Simulation summary

Calculations on Cs4Bi2CdCl12 (R-3m) with r²SCAN+rVV10 yield a volume of 31.8 Å³ per atom.
Calculations on TiCoB (P-62m) with r²SCAN yield a volume of 10.1 Å³ per atom.
With r²SCAN, we obtain for Sr2Lu6O11 (P1) a volume of 13.7 Å³ per atom.
Calculations on LiInSe2 (Ibam) with r²SCAN+rVV10 yield a volume of 24.1 Å³ per atom.
Calculations on LBO (LiB3O5) (Pna21) with r²SCAN yield a volume of 8.9 Å³ per atom. In the lab, LiB3O5 (Pna21) shows a volume of 9.06 Å³/atom (298 K, diffraction).
With r²SCAN, we obtain for Ti3CuP2 (Pmc21) a volume of 14.0 Å³ per atom.
With r²SCAN, we obtain for Li3SBr (R3c) a volume of 19.1 Å³ per atom.
Calculations on Ti2FeB2 (Cmmm) with r²SCAN yield a volume of 10.4 Å³ per atom.
With r²SCAN+U, we obtain for RaCrSi2O6 (P4/mmm) a volume of 14.9 Å³ per atom.
Calculations on Sc2Rh2In (P4/mbm) with r²SCAN yield a volume of 18.2 Å³ per atom.
With PBE, we obtain for Li2FeCrO4 (C2/c) a volume of 9.0 Å³ per atom.
Calculations on K2GdF5 (I4mm) with r²SCAN+rVV10 yield a volume of 27.9 Å³ per atom.
Calculations on KBiFe2O5 (P3) with r²SCAN+U yield a volume of 15.5 Å³ per atom.
With r²SCAN+rVV10, we obtain for KEuGeS4 (P21) a volume of 25.6 Å³ per atom. Experimentally, it has a volume of 25.33 Å³/atom (167 K, diffraction).
With r²SCAN, we obtain for ScTiSiP (Cmcm) a volume of 16.9 Å³ per atom.
With r²SCAN+rVV10, we obtain for K2TcI6 (P21/c) a volume of 38.2 Å³ per atom. Experimentally, it has a volume of 38.60 Å³/atom (diffraction).
With r²SCAN+U, we obtain for Li3Co2GaO6 (P-3m1) a volume of 8.2 Å³ per atom.
With r²SCAN, we obtain for CaYb2I6 (P42/m) a volume of 58.1 Å³ per atom.
Calculations on FeO(OH) (Pnma) with r²SCAN+U yield a volume of 10.3 Å³ per atom. In experiments on it, the volume is 8.63 Å³/atom (273 K, diffraction).
With r²SCAN+U, we obtain for MnFe2TcO6 (Pc) a volume of 10.8 Å³ per atom.
With r²SCAN, we obtain for RbAcHgTe3 (Cmcm) a volume of 40.4 Å³ per atom.
With r²SCAN, we obtain for Lu2Re2Al (Cmmm) a volume of 19.9 Å³ per atom.
With PBE, we obtain for Li2Sm2CS2 (R-3m) a volume of 18.3 Å³ per atom.
With r²SCAN+U+rVV10, we obtain for Mn2SbBr (P-3m1) a volume of 25.6 Å³ per atom.